NaYbO2 (R-3m): calculated and measured properties

### Lattice constant c
| source | value | notes |
|---|---|---|
| HSE06 | 16.48 Å | calculated |
| lab | 16.459 Å | 10 K, synchrotron powder X-ray diffraction |
| lab | 16.523 Å | single crystal, 296 K, single-crystal X-ray diffraction |
| lab | 16.53 Å | α-NaFeO2 type |

### Band gap
| source | value | notes |
|---|---|---|
| r2SCAN | 0.60 eV | calculated |
| lab | 4.5 eV | optical absorption |

### Lattice constant a
| source | value | notes |
|---|---|---|
| HSE06 | 3.316 Å | calculated |
| lab | 3.351 Å | single crystal, 296 K, single-crystal X-ray diffraction |
| lab | 3.345 Å | 10 K, synchrotron powder X-ray diffraction |